At the HSE12s level, cubic BaMoO3 shows a lowest optical phonon at the zone centre (negative if imaginary) of 149.7 cm⁻¹.

According to HSE06, SrAl2GaGe (space group Imm2, no. 44) has a density of states within about 0.2 eV of the Fermi level of 0.245 states/eV per atom.

At the HSE06+D3(BJ) level, Ge2S3Se (space group P1, no. 1) shows a volume of 25 Å³/atom.

According to HSE06+BSE, BaSiF6 (space group R-3m) (+2% uniaxial strain along [0001]) has a binding energy of the lowest direct exciton of 1.628 eV and a refractive index at 589 nm with excitons of 1.513.

According to r2SCAN, CsY2TlSe4 (space group P-6m2, no. 187) has a static permittivity of 14.

At the PET-OMat-S (machine-learned potential) level, LaAg2Ga2 (space group I4/mmm, no. 139) shows a volume of 22 Å³/atom.

According to optB88-vdW, LiZn2AlO4 (space group I-42m, no. 121) has an energy of formation of -2.3 eV/atom.

According to PBEsol, AuBeAs (space group P63mc, no. 186) has an energy of formation of 0.0 eV/atom.

At the PBEsol level, CoNiTe4 (space group P21/c, no. 14) shows a volume of 20 Å³/atom.

At the HSE06+D3(BJ) level, ZrS3 (space group P21/m, no. 11) (uniaxially strained by +1.5% along [100]) shows a theoretical band gap of 1.9 eV. When unstrained ZrS3 (ZrSe3 type, P21/m) is measured, the optical gap is 2.08 eV (single crystal, indirect exciton gap, E perpendicular to b, optical absorption).

According to LDA, Y2PtP (space group Amm2, no. 38) has an energy of formation of -1.4 eV/atom.

At the SevenNet-0+D3(BJ) (machine-learned potential) level, GeSbSe3 (space group R-3, no. 148) (using the SiSbSe3 cell parameters) (remark: without LO-TO splitting) shows a top optical phonon of 261 cm-1.

According to MS-PBEl, TaRhPt (space group P63/mmc, no. 194) has an energy of formation of -0.6 eV/atom.

According to HSE06, HfZr2TiN2 (space group Pm, no. 6) has a theoretical band gap of 0.0 eV.

At the r2SCAN level, hcp Co (space group P63/mmc) shows a volume of 11 Å³/atom. In experiments on it, the volume is 11.07 Å³/atom (diffraction).

According to HISS, BeHg2TeSe2 (space group Cmc21) has a volume of 26 Å³/atom.